## tetragonal W2Al (space group I4/mcm)
HSE06 results
remark: without LO-TO splitting
highest zone-center phonon frequency: 549 cm⁻¹

## trigonal W2TiSiC4 (space group P3m1), under biaxial strain of +1% in the (0001) plane
r²SCAN results
remark: without LO-TO splitting
highest zone-center phonon frequency: 705 cm⁻¹

## cotunnite HfO2 (space group Pnma)
HISS results
remark: without LO-TO splitting
highest zone-center phonon frequency: 736 cm⁻¹
measured: HfO2 (P21/c): highest zone-centre phonon = 773 cm⁻¹ (Raman scattering)

## cubic NaMoIn2F6 (space group Fm-3m)
HISS results
remark: without LO-TO splitting
highest zone-center phonon frequency: 538 cm⁻¹

## tetragonal ZnSm2Y (space group P4mm), using the MgSm2Y cell parameters
PET-OMat-S (machine-learned potential) results
remark: without LO-TO splitting
highest zone-center phonon frequency: 116 cm⁻¹

## Cs2KNaOI2 (space group Immm), +2.4% biaxial strain in the (001) plane
PBEsol results
remark: without LO-TO splitting
highest zone-center phonon frequency: 278 cm⁻¹

## monoclinic In4Se3S (space group Cm)
HSE06+D3(BJ) results
remark: without LO-TO splitting
highest zone-center phonon frequency: 293 cm⁻¹

## CoCu5 (space group P4/mmm), +2.25% uniaxial strain along [001], other dimensions held
PET-OMat-S (machine-learned potential) results
remark: without LO-TO splitting
highest zone-center phonon frequency: 238 cm⁻¹

## 3R-WS2 (space group R3m), +3% biaxial strain in the (0001) plane
rev-vdW-DF2 results
remark: without LO-TO splitting
highest zone-center phonon frequency: 409 cm⁻¹
measured: WS2 (P63/mmc): highest zone-centre phonon = 438 cm⁻¹ (at 300 K, by infrared reflectance, on a pressed pellet)

## Sb2STeSe (space group P2/m)
rVV10 results
remark: without LO-TO splitting
highest zone-center phonon frequency: 194 cm⁻¹

## TaWRu3Co3 (space group P4mm)
PBEsol results
remark: without LO-TO splitting
highest zone-center phonon frequency: 246 cm⁻¹

## BaAgSn (space group P-6m2)
HSE06 results
remark: without LO-TO splitting
highest zone-center phonon frequency: 123 cm⁻¹

## rhombohedral Ba2AuAs (space group R3m)
PBEsol results
remark: without LO-TO splitting
highest zone-center phonon frequency: 136 cm⁻¹

## orthorhombic Sn2Cl3Br (space group Cmcm)
r2SCAN+rVV10 results
remark: without LO-TO splitting
highest zone-center phonon frequency: 258 cm⁻¹

## rhombohedral MgTiO3 (magnesium titanate) (space group R32)
PET-OMAD-S (machine-learned potential) results
remark: without LO-TO splitting
highest zone-center phonon frequency: 760 cm⁻¹
measured: MgTiO3 (R-3): highest zone-centre phonon = 714 cm⁻¹ (powder, 293 K, Raman spectroscopy)

## SnGeO4 (space group P21212)
PBEsol results
remark: without LO-TO splitting
highest zone-center phonon frequency: 741 cm⁻¹